DFT results

Na3CaCoFe3O8 (P-4); r²SCAN; theoretical least direct gap: 1.12 eV
TiRe2O6 (C2/m); r²SCAN; energy of formation: -2.16 eV per atom
Na2SiN2 (Ibam); HSE; theoretical band gap: 3.55 eV
CsSnBrCl2 perovskite (P4/mmm); DD-RSH-CAM with spin-orbit coupling; theoretical band gap: 0.96 eV [experimental value: CsSnBrCl2 (alloy, Pm-3m): band gap 2.42 eV (diffuse reflectance)]
CaCuO2Br (Cmcm); r2SCANh; energy of formation: -1.75 eV per atom
Tl2CoO3 (P21); r2SCAN+U; net moment: 0.00 μB per atom
Sc2VF9 (Cmmm); r2SCAN+U; net moment: 0.00 μB per atom
shandite Co3In2S2; r²SCAN; volume: 15.9 Å³ per atom [experimental value: volume 15.93 Å³/atom (diffraction)]
Mn4Ni3Sb4 (P-43m); GGA-PBE; volume: 18.2 Å³ per atom
K2CuMnF6 (Cmc21), element: Cu; r2SCAN+U+V (U and V by linear response); largest moment of an atom by r2SCAN+U+V: 4.17 μB
Cs2PdBr4 (cesium tetrabromopalladate(II)) (P4/mmm); HSEsol; theoretical band gap: 2.91 eV
Zr3CdAl3 (P-6m2); r²SCAN; largest atomic moment: 0.36 μB; magnetisation: 0.11 T; size of the spin polarisation at Fermi level: 23 %; lead of parallel spins over the best other order: 28 meV per magnetic atom
sodalite-type zinc oxide; r2SCANh; theoretical band gap: 2.25 eV [experimental value: ZnO (phase not stated): band gap 3.44 eV (direct, extrapolated to 0 K)]
Co2BeSi2 (P-3m1); r²SCAN; density: 5.59 g/cm³; energy above competing phases: 33 meV/atom; cohesive energy: 4.91 eV/atom; states at Fermi level: 0.46 per eV per atom
PtBeSi (F-43m); r²SCAN; bulk modulus: 168 GPa
Na2Cu2ZnSe3 (P63mc); r²SCAN; density: 4.84 g/cm³; energy above competing phases: 37 meV/atom; cohesive energy: 3.13 eV/atom
SbSiI7 (P63); r2SCAN+rVV10; net moment: 0.00 μB per atom
KSbF6 (potassium hexafluoroantimonate) (R-3m); r²SCAN; volume: 15.4 Å³ per atom
AlPO4 (aluminium phosphate) (Imm2); GGA-PBE; density: 1.66 g/cm³; energy above competing phases: 54 meV/atom; cohesive energy: 5.81 eV/atom [experimental value: AlPO4 (phase not stated): density 2.59 g/cm³ (298 K, hexagonal)]
CrN (Imm2); r²SCAN; density: 5.12 g/cm³; energy above competing phases: 258 meV/atom; cohesive energy: 4.74 eV/atom; states at Fermi level: 0.19 per eV per atom [experimental value: CrN (NaCl type, Fm-3m): cohesive energy 5.14 eV per atom; CrN (fcc, Fm-3m): density 6.12 g/cm³]
SbAs3S6 (P1); r2SCAN+D4; volume: 24.7 Å³ per atom
EuPdPt (Cmcm); r²SCAN; largest atomic moment: 6.82 μB; magnetisation: 1.39 T; size of the spin polarisation at Fermi level: 69 %; lead of parallel spins over the best other order: 25 meV per magnetic atom
CsCdSbTe3 (Cmcm); r2SCAN+rVV10; shear modulus: 15 GPa; Young's modulus: 36 GPa
CoB2 (Pnma), no spin; r²SCAN; density: 5.48 g/cm³; cohesive energy: 5.63 eV/atom; states at Fermi level: 0.39 per eV per atom